When chlorine replacing fluorine (4-fold site) in Br2F3Tl5 in C2/m (substituted fraction x = 1/9) is calculated with DFT-HSE06, the calculated width of the largest electronic gap close to E_F is 2.814 eV and the calculated E_gap (HOMO-LUMO) is 2.814 eV. When As2BaMg2 in I4/mmm is calculated with rev-vdW-DF2, the calculated width of the largest electronic gap close to E_F is 0.653 eV and the calculated E_gap (HOMO-LUMO) is 0.653 eV. We ran DFT-HSE06 on a neutral vacant indium site (next to 4 As) in As6In8PSb in Fmm2 (supercell of 32 atoms) and found that its calculated width of the largest electronic gap close to E_F is 0.456 eV and its calculated E_gap (HOMO-LUMO) is 0.000 eV. We ran DFT-HSE06 on KCuTe in P63/mmc and found that its calculated width of the largest electronic gap close to E_F is 1.680 eV and its calculated E_gap (HOMO-LUMO) is 1.680 eV. When neutral aluminum on the iron site in AlFeLa2O6 in R-3 (supercell of 40 atoms) is calculated with DD-RSH-CAM (remark: not the ground state), the calculated width of the largest electronic gap close to E_F is 5.853 eV, the calculated E_gap (HOMO-LUMO) is 5.853 eV, the net magnetic moment of the simulation cell (spin only) is 15 μB and the maximum spin magnetic moment on a single atom is 4.371 μB. We ran DSH on half-Heusler AsIrZr and found that its calculated width of the largest electronic gap close to E_F is 0.949 eV and its calculated E_gap (HOMO-LUMO) is 0.949 eV. When GaSe in P-6m2 is calculated with r2SCAN+rVV10, the calculated width of the largest electronic gap close to E_F is 1.408 eV and the calculated E_gap (HOMO-LUMO) is 1.408 eV. In the lab, GaSe (P-6m2) shows a band gap of 2.1 eV (layered bulk, photoluminescence). We ran DFT-HSE06 on sulfur replacing arsenic (site 3 of 3) in Al6As3P2Sb in P3m1 (substituted fraction x = 1/9) (remark: doubtful) and found that its calculated width of the largest electronic gap close to E_F is 0.890 eV. We ran DFT-HSE06 on SiO2 (silica) in Ama2 and found that its calculated width of the largest electronic gap close to E_F is 7.471 eV and its calculated E_gap (HOMO-LUMO) is 7.471 eV. In experiments on SiO2 (quartz, P3121), the band gap is 9.0 eV (approximate). We ran GW (G0W0 from PBEsol) on a neutral vacant tellurium site (site 5 of 6) in Mo4SSeTe6 in Cm (supercell of 24 atoms) and found that its calculated width of the largest electronic gap close to E_F is 0.617 eV and its calculated E_gap (HOMO-LUMO) is 0.617 eV. We ran DFT-HSE06 on BeLiSb in Cmc21 and found that its calculated width of the largest electronic gap close to E_F is 1.322 eV and its calculated E_gap (HOMO-LUMO) is 1.322 eV. When a neutral vacant nitrogen site (site 9 of 9) in BiN9 in P-1 (supercell of 40 atoms) is calculated with DD-PBE0, the calculated width of the largest electronic gap close to E_F is 2.050 eV, the calculated E_gap (HOMO-LUMO) is 1.396 eV, the net magnetic moment of the simulation cell (spin only) is 1 μB and the maximum spin magnetic moment on a single atom is 0.194 μB. We ran HISS on Te substituting for Se (site 4 of 4) in HfZrS2Se2 in P3m1 (1 in 16) and found that its calculated width of the largest electronic gap close to E_F is 1.161 eV and its calculated E_gap (HOMO-LUMO) is 1.161 eV. We ran DFT-PBEsol on a neutral Te vacancy (site 2 of 2) in Li2In2STe3 in C2 (32-atom cell) and found that its calculated width of the largest electronic gap close to E_F is 1.206 eV and its calculated E_gap (HOMO-LUMO) is 1.206 eV. When a neutral vacant oxygen site in Ba2CdO6Te in R-3 (supercell of 30 atoms) is calculated with DFT-HSE06, the calculated width of the largest electronic gap close to E_F is 1.594 eV and the calculated E_gap (HOMO-LUMO) is 1.594 eV. As measured, undoped Ba2CdO6Te (I4/m) has a band gap of 3.3 eV (powder, diffuse reflectance). When zirconium replacing vanadium in MgO2V in I41/amd (substituted fraction x = 1/8) is calculated with LC-ωPBE (remark: doubtful: the cell isn't fully relaxed), the calculated width of the largest electronic gap close to E_F is 6.543 eV, the calculated E_gap (HOMO-LUMO) is 6.543 eV, the net magnetic moment of the simulation cell (spin only) is 1 μB and the maximum spin magnetic moment on a single atom is 2.405 μB. We ran DFT-HSE06 on zinc replacing silver in Ag2CdGeS4 in I-42m (substituted fraction x = 1/8) and found that its calculated width of the largest electronic gap close to E_F is 1.401 eV and its calculated E_gap (HOMO-LUMO) is 0.000 eV. As measured, undoped Ag2CdGeS4 (Pna21) has a band gap of 2.32 eV (UV/vis/NIR diffuse reflectance). When boron replacing germanium in GeO2 (germanium dioxide) in Ima2 (substituted fraction x = 1/12) is calculated with DD-r2SCANH, the calculated width of the largest electronic gap close to E_F is 6.232 eV, the calculated E_gap (HOMO-LUMO) is 6.232 eV, the net magnetic moment of the simulation cell (spin only) is 1 μB and the maximum spin magnetic moment on a single atom is 0.486 μB. In experiments on undoped GeO2 (rutile, P42/mnm), the band gap is 4.68 eV (10 K, optical absorption). We ran DFT-HSE06 on arsenic replacing magnesium (site 1 of 2) in Mg3V2O8 (magnesium orthovanadate) in Cmce (substituted fraction x = 1/6) and found that its calculated width of the largest electronic gap close to E_F is 1.843 eV, its calculated E_gap (HOMO-LUMO) is 0.954 eV, its net magnetic moment of the simulation cell (spin only) is 1 μB and its maximum spin magnetic moment on a single atom is 0.887 μB. Measurements on undoped Mg3V2O8 (Cmce) find an optical gap of 3.85 eV (fundamental absorption boundary, optical absorption). We ran AK13 on antimony replacing tellurium (site 3 of 6) in Cd2MgTe6Zn3 in Pm (substituted fraction x = 1/12) and found that its calculated width of the largest electronic gap close to E_F is 1.855 eV and its calculated E_gap (HOMO-LUMO) is 0.000 eV. When Sn2SiGeO8 in C2 is calculated with HSE06@PBE, the calculated width of the largest electronic gap close to E_F is 4.473 eV and the calculated E_gap (HOMO-LUMO) is 4.473 eV. When AsOYZn in R-3m is calculated with DD-RSH-CAM, the calculated width of the largest electronic gap close to E_F is 1.675 eV and the calculated E_gap (HOMO-LUMO) is 1.675 eV. In experiments on AsOYZn (P4/nmm), the band gap is 1.9 eV (optical). We ran DFT-HSE06 on scandium replacing tin in stannite-type CZTSe (substituted fraction x = 1/4) and found that its calculated width of the largest electronic gap close to E_F is 0.800 eV and its calculated E_gap (HOMO-LUMO) is 0.000 eV. When undoped Cu2ZnSnSe4 (tetragonal (kesterite or stannite), I-4) is measured, the band gap is 0.93 eV (300 K, spectroscopic ellipsometry). When CdHgMgTe3 in Cm is calculated with DFT-HSE06, the calculated width of the largest electronic gap close to E_F is 1.459 eV and the calculated E_gap (HOMO-LUMO) is 1.459 eV.